Within PBEsol, the (110) facet of B2 HfRu (d_slab = 9.1 Å) is found to have a work function of 4.49 eV.
The (100) facet of orthorhombic PtNiGeSi (No. 31) (d_slab = 3.6 Å) was studied in PBE, where its work function equals 4.81 eV.
Within PBEsol, the (001) surface of rutile MoO2 (P42/mnm) (7.9 Å film) is found to have a work function of 4.05 eV. Measurements on MoO2 (P21/c) find a work function of 5.9 eV (photoemission spectroscopy).
Within r2SCAN, the (100) facet of monoclinic intermetallic NiAg2Cu3 (No. 12) (d_slab = 4.0 Å) (remark: doubtful) is found to have a work function of 4.42 eV.
Within LDA, a 2D sheet of orthorhombic carbon (No. 69) (5L) is found to have a work function of 4.52 eV. Experiment gives C (graphene monolayer, P63/mmc) a work function of 4.63 eV (monolayer, ultraviolet photoelectron spectroscopy).
Within PBE+D2, a sheet of VCrO2Cl2 (remark: doubtful) is found to have a work function of 5.27 eV.
The (100) surface of Zr3Ga2 (P4/mbm) (10.9 Å film) was studied in PBEsol, where its work function equals 3.75 eV.
The (110) surface of TiTaSi4 (F222) (4.1 Å film) was studied in PBEsol, where its work function equals 3.88 eV.
Within PBE, a film, in (10-10) orientation, of dititanium oxide (thickness ≈ 10 Å, Ge substituted for the outermost Ti) is found to have a work function of 4.41 eV.
The (100) surface of TaNbAsP (Imm2) (11.8 Å film) was studied in PBE, where its work function equals 4.69 eV.
The (11-20) surface of Si2CGe (R3m) (5.0 Å film) was studied in r2SCAN, where its work function equals 5.01 eV.
The (010) surface of TiCrH (Amm2) (4.8 Å film) was studied in PBEsol (remark: doubtful), where its work function equals 3.96 eV.
A 2D sheet of NiIBr was studied in LDA (remark: doubtful), where its work function equals 5.07 eV.
A 2D sheet of orthorhombic ordered W0.5Mo0.5Te2 (No. 31) (3L) was studied in LDA, where its work function equals 4.60 eV.
Within LDA, a 2D sheet of monoclinic SnSiS2Te2 (No. 6) (2L) (remark: doubtful) is found to have a work function of 5.43 eV.
The (11-20) surface of BaPtSb (P-6m2) (4.6 Å film) was studied in r2SCAN, where its work function equals 3.59 eV.
The (11-20) facet of hexagonal ordered CuTe0.5Se0.5 (No. 187) (d_slab = 10.1 Å) was studied in r2SCAN+SOC, where its work function equals 5.23 eV.
Within PBE, the (110) facet of tetragonal intermetallic TiNiCu (No. 107) (d_slab = 11.1 Å) is found to have a work function of 4.52 eV.
Within PBEsol, the (010) facet of monoclinic Zr4CN3 (No. 12) (d_slab = 6.4 Å) is found to have a work function of 3.57 eV.
Within PBEsol, the (0001) surface of LaAu3 (P63/mmc) (9.4 Å film) is found to have a work function of 3.97 eV.
The (111) surface of IrAl3 (Pm-3m) (8.9 Å film) was studied in revPBE, where its work function equals 4.47 eV.
The (001) facet of fcc platinum (d_slab = 7.9 Å) was studied in r2SCAN+SOC, where its work function equals 5.64 eV. When Pt (fcc, Fm-3m) is measured, the work function is 5.65 eV (polycrystal).
The (100) facet of monoclinic intermetallic AgIn (No. 12) (d_slab = 7.3 Å) was studied in vdW-DF-C09, where its work function equals 4.10 eV.
Within PBEsol, the (101) surface of Pt2Si (I4/mmm) (9.8 Å film) is found to have a work function of 5.04 eV. In the lab, Pt2Si (I4/mmm) shows a work function of 5.17 eV (photoemission in ultrahigh vacuum).
A 2D sheet of rhombohedral WSSe (No. 160) (4L) was studied in LDA+SOC (remark: doubtful), where its work function equals 5.89 eV.
The (110) facet of CsCl-type TaW (d_slab = 4.6 Å) was studied in PBE, where its work function equals 4.62 eV.
Within PBE, a film, in (100) orientation, of molybdenum disilicide (thickness ≈ 8 Å, V substituted for the outermost Mo) is found to have a work function of 4.63 eV.
Within PW91, the (110) facet of rock salt zirconium mononitride (No. 225) (d_slab = 11.4 Å) is found to have a work function of 2.81 eV. Experiment gives ZrN (Fm-3m) a work function of 3.9 eV.
A (001) film of NiSi (about 11 Å thick, with Pt for the outermost Ni) was studied in PBEsol, where its work function equals 4.64 eV.
The (10-11) facet of rhombohedral intermetallic PdIr (No. 166) (d_slab = 4.7 Å) was studied in r2SCAN+SOC, where its work function equals 5.19 eV.
The (100) facet of tetragonal Si3CGe2 (No. 119) (d_slab = 7.3 Å) was studied in PBE, where its work function equals 4.64 eV.
Within rVV10, the (001) facet of cubic thorium dodecaboride (No. 225) (d_slab = 11.3 Å) is found to have a work function of 5.09 eV.